CuAu-type copper indium sulfide
functional: r2SCAN
a: 3.932 Å
lattice constant c: 5.488 Å
experimental value: a = 3.932, c = 5.498 Å (single crystal, single-crystal X-ray diffraction)

CaYPS (R3m, #160)
functional: PBEsol
elastic stiffness c33: 120.2 GPa
elastic stiffness c44: 56.14 GPa
νH: 0.218
longitudinal wave velocity of the polycrystalline aggregate: 6.205 km/s
speed of sound (shear waves, polycrystal): 3.724 km/s
Debye temperature ΘD from the average sound velocity: 434.6 K

Ga₃Al₃P₄As₂ (P3m1, #156), neutral arsenic antisite on the aluminum site (As_{Al}) (site 1 of 3), 48-site supercell, all Δμ = 0 relative to the elemental phases
functional: PBEsol
ΔEf: 2.34 eV

lithium orthovanadate (P2/c, #13)
functional: HSE06
a: 5.003 Å
b lattice parameter: 5.810 Å
lattice constant c: 4.883 Å
calculated density: 3.358 g cm⁻³
mean NN distance: 1.857 Å
conventional unit-cell parameter β: 108.9 °

Ca₄AuSnN₂ (Amm2, #38)
functional: HSE06
DOS within ~0.2 eV of EF: 0.177 states/eV per atom

Ti5TaAl2C4 (P-3m1), neutral Ti vacancy (site 3 of 3), 48-atom cell, from the pure elements
functional: LDA
remark: doubtful: it includes the strain energy of another functional's geometry
ΔEf: 8.20 eV

Au6Cu2Ga (C2/m), neutral Cu vacancy, 36-atom cell
functional: r2SCAN
avg. 1NN radial relaxation around the defect (+ outward, − inward): -0.026 Å
maximum host-atom displacement: 0.118 Å

ordered SnS₀.₄Se₁.₆ (C2/m, #12), nanosheet, 2-layer stack
functional: MACE-MPA-0+D3(BJ) (machine-learned potential)
cleaving energy: 0.38 J/m^2

Hf₈C₄N (R-3m, #166), oxygen replacing carbon (O_{C}) (site 1 of 2), on 1 of 8 sublattice sites
functional: SevenNet-0 (machine-learned potential)
substitution energy: -3.48 eV

La₂Pd₆Zn (P-3m1, #164)
functional: PET-OMAD-S (machine-learned potential)
Voigt–Reuss–Hill shear modulus: 30.01 GPa
Young's modulus (Voigt–Reuss–Hill average): 82.24 GPa
elastic stiffness c11: 175.4 GPa
elastic stiffness c12: 73.52 GPa
elastic stiffness c13: 78.74 GPa
elastic stiffness c33: 141.3 GPa

ordered ScSe₀.₈S₀.₂ (I4/m, #87), (110) surface, film thickness 12.0 Å
functional: r2SCAN+SOC
work function φ: 2.95 eV

FeAuSb4 (P21/c)
functional: PBEsol
remark: without LO-TO splitting
highest Γ-point phonon frequency: 283 1/cm